Simulation summary

| Compound | Symmetry | Case | measured | Method | Remark | Result |
|---|---|---|---|---|---|---|
| NNa2Sr4 | I4_1/amd, No. 141 | - | - | r2SCAN meta-GGA | - | density 2.61 g/cc; signed distance to the hull of all other phases (positive above) 45 meV/atom; cohesive energy 2.27 eV/atom; density of states at the Fermi level 0.63 per eV per atom |
| MgPSbSi | I2_12_12_1, No. 24 | - | - | r2SCAN meta-GGA | - | density 3.40 g/cc; signed distance to the hull of all other phases (positive above) 121 meV/atom; cohesive energy 3.35 eV/atom |
| Ga9Rh2Sc3 | Immm, No. 71 | - | - | r2SCAN meta-GGA | - | shear modulus μ 65 GPa; tensile modulus 164 GPa |
| CaSb4Te7 | P-3m1 | - | - | r2SCAN+rVV10 | - | magnetic moment per atom 0.0 μB/atom |
| ordered Cd0.25Zn0.75S | I-42m, No. 121 | - | Cd0.25Zn0.75S (alloy, P63mc): band gap 3.2 eV (film, optical absorption) | HSE06 hybrid DFT | - | calculated energy gap 2.9 eV |
| AsHHf | P-6m2, No. 187 | - | - | r2SCAN+rVV10 | - | shear modulus μ 115 GPa; tensile modulus 274 GPa |
| Nb2MoRu | Fm-3m | - | - | r2SCAN meta-GGA | - | atomic volume 16 Å^3/atom |
| InKTe2 | I4/mcm, No. 140 | - | - | Boltzmann equation in r2SCAN+rVV10 | - | off-diagonal fraction κOD/κL at 300 K (BTE, r2SCAN) 3.00 %; ratio of maximum to minimum directional lattice thermal conductivity at 300 K from the Boltzmann transport equation with the r2SCAN functional 2.82; worst-direction phonon thermal conductivity kph at 300 K (Boltzmann transport, r2SCAN) 1.10 W/(m·K); mean phonon Γ/ω at 300 K (r2SCAN BTE) 2.40 %; average κL at 300 K (BTE, r2SCAN) 1.76 W/(m·K) |
| ilmenite NaNbO3 | - | - | - | PBEsol, with HSE06's band energies | - | weighted hole mobility μ(m*_DOS/me)^(3/2) 110 cm²/(V s); μp in the basal plane of a uniaxial (tetragonal, trigonal or hexagonal) crystal 3 cm²/(V s) |
| O3PtZn | R-3, No. 148 | - | - | r2SCAN+rVV10 | - | aa component of the lattice thermal conductivity tensor at 300 K (BTE with r2SCAN force constants) 15.50 W/(m·K); b-axis κl at T = 300 K obtained by solving the BTE with the r²SCAN functional 15.50 W/(m·K); c-axis phonon thermal conductivity κph at T = 300 K (Boltzmann transport equation, r²SCAN meta-GGA) 8.38 W/(m·K); κ-weighted median phonon MFP (r2SCAN, BTE, 300 K) 62.5 nm; isotopically pure average lattice thermal conductivity at 300 K (r2SCAN, BTE) 13.31 W/(m·K); four-phonon contribution to the total scattering rate of heat-carrying phonons at 300 K (BTE, r2SCAN) 11.9 % |
| LiNbO3-type O3SnZn | - | - | - | r2SCANh | - | optical dielectric constant 4.06; min. optical phonon freq. (Γ point) 113 cm^-1; maximum phonon frequency ω_max at Γ (with NAC) 724 cm^-1 |
| ordered Sc2Mg0.5Zn2.5 | P4/mmm, No. 123 | - | - | r2SCAN meta-GGA | - | density 4.83 g/cc; signed distance to the hull of all other phases (positive above) 31 meV/atom; cohesive energy 2.86 eV/atom; density of states at the Fermi level 0.65 per eV per atom |
| Co2Nb3Si | Fd-3m, No. 227 | - | - | r2SCAN meta-GGA | - | max. atomic moment 1.22 μB; magnetization 0.32 T; absolute DOS spin polarization at EF 22 %; ferromagnetic stabilization energy relative to the lowest competing magnetic order 10 meV per magnetic atom |
| Ta3Zn3N | Fd-3m | - | - | r2SCAN meta-GGA | - | atomic volume 14 Å^3/atom |
| BiTaO4 | Pnna | temperature: 300 | - | GGA-PBEsol | - | κL in the highest-conductivity direction (BTE, PBEsol, 300 K) 3.73 W/(m·K); average κL at 300 K without isotope scattering (PBEsol, phonon BTE) 3.04 W/(m·K); PBEsol-BTE ratio of four-phonon to total scattering for heat-transporting modes at T = 300 K 10.6 %; thermal-conductivity-weighted median phonon mean free path Λ50 at 300 K (Boltzmann transport, PBEsol) 7.0 nm; lattice thermal conductivity along the a axis at 300 K from the Boltzmann transport equation with the PBEsol functional 3.73 W/(m·K); b-axis lattice thermal conductivity κ_lat at 300 K (PBEsol, phonon BTE) 2.70 W/(m·K) |
| ZnAlSbSe | R3m | temperature: 300 | - | HSE06+D3 | - | κL along the highest-κL direction (BTE, HSE06, 300 K) 13.80 W/(m·K); mean phonon thermal conductivity κph at 300 K for isotopically pure material (Boltzmann transport, HSE06) 13.61 W/(m·K); four-phonon scattering fraction for heat-carrying phonons at 300 K (BTE, HSE06) 16.4 %; phonon MFP at 50% of cumulative κL at 300 K from the HSE06 Boltzmann transport equation 84.7 nm; κph(300 K) along a from HSE06 Boltzmann transport calculations 12.84 W/(m·K); b-axis lattice thermal conductivity at 300 K (HSE06, phonon BTE) 12.84 W/(m·K) |
| AlCHf2 MAX phase | P6_3/mmc, No. 194 | - | - | r2SCAN+rVV10 | - | atomic volume 16 Å^3/atom |
| SrZn2N2 | P-3m1 | - | - | Boltzmann equation in the hybrid HSE06 | - | proportion of lattice thermal conductivity due to interband phonon tunnelling at 300 K (Boltzmann transport, HSE06) 2.64 %; anisotropy factor κ_lat(max)/κ_lat(min) at T = 300 K from the BTE with the HSE06 hybrid functional 1.00; smallest eigenvalue of the HSE06 κl tensor at 300 K 9.20 W/(m·K); mean frequency-normalised phonon linewidth at 300 K from HSE06 Boltzmann transport 2.92 %; HSE06-BTE ⟨κl⟩ at 300 K 9.22 W/(m·K) |
| Cu2ZnGeTe2S2 | Pmn21 | - | - | r2SCAN+rVV10 | - | density 5.44 g/cc; signed distance to the hull of all other phases (positive above) 53 meV/atom; cohesive energy 3.49 eV/atom |
| Al10MgO16 | R3m, No. 160 | - | - | HSE06 hybrid DFT | - | κph(300 K) along a from HSE06 Boltzmann transport calculations 25.72 W/(m·K); b-axis lattice thermal conductivity at 300 K (HSE06, phonon BTE) 25.72 W/(m·K); HSE06 κph(300 K) along the crystallographic c axis from the Peierls–Boltzmann equation 24.74 W/(m·K); phonon MFP at 50% of cumulative κL at 300 K from the HSE06 Boltzmann transport equation 97.0 nm; mean phonon thermal conductivity κph at 300 K for isotopically pure material (Boltzmann transport, HSE06) 25.46 W/(m·K); four-phonon scattering fraction for heat-carrying phonons at 300 K (BTE, HSE06) 2.1 % |
| AgORb | I4/mmm, No. 139 | - | - | r2SCAN meta-GGA | - | high-frequency dielectric constant ε∞ (r2SCAN) 3.55 |
| β-CN2Sr | - | - | - | G0W0 with spin-orbit coupling | - | calculated energy gap 5.5 eV |
| Y3VO6 | R-3 | (0001) surface | - | r2SCAN meta-GGA | may be polar | surface formation energy 1.4 J/m2 |
| BrScSe | Pmmn, No. 59 | - | - | a photodiode's simulation (drift-diffusion, with HSE06's gap and AMSET on r2SCAN's bands) | - | photodiode f_3dB 1.73 GHz; bandwidth-efficiency product (BEP) 1.73 GHz; saturation current density J_sat 108.9 A/cm²; QE (λ = 355 nm) 100 % |
| BaO5Ti2 | Pnma, No. 62 | - | - | r2SCAN meta-GGA | - | shear modulus μ 55 GPa; tensile modulus 142 GPa |
| LaCuSi | P63/mmc | (10-13) surface | - | GGA-PBEsol | - | electron work function 2.9 eV |
| SbTe2 | P-3m1, No. 164 | - | - | r2SCAN meta-GGA | - | spin polarization of the current (negative for minority spin) 0.00 %; smallest principal plasma frequency 7.08 eV; maximum plasma frequency over all directions 8.31 eV; ρ0λ 9.9 10⁻¹⁶ Ω m²; ρ × λ (best axis) 8.5 10⁻¹⁶ Ω m²; ρλ along the worst axis 10.8 10⁻¹⁶ Ω m² |
| AuSb2Tb | P4/nmm, No. 129 | - | - | Meep, on r2SCAN | - | photomask dense-line image contrast 93.7 %; mask ΔBF between two pitches 9.3 nm |
| columbite CdNb2O6 | - | - | - | r2SCAN meta-GGA | - | shear modulus μ 56 GPa; tensile modulus 148 GPa |
| MgSb4Se7 | P-3m1, No. 164 | - | - | r2SCAN+rVV10 | - | E_form -0.5 eV/atom |
| ordered Mg0.5Cd0.5Se | Pna2_1, No. 33 | - | - | HSE06 hybrid DFT | - | calculated energy gap 2.6 eV |
| LuO4Ta | P2/c, No. 13 | - | - | G₀W₀@r2SCAN (with r2SCAN's spin-orbit coupling added) | - | smallest direct bandgap in single-shot GW (G₀W₀) with spin–orbit effects 6.67 eV; calculated difference between the direct and fundamental band gaps (G0W0+SOC) 0.14 eV |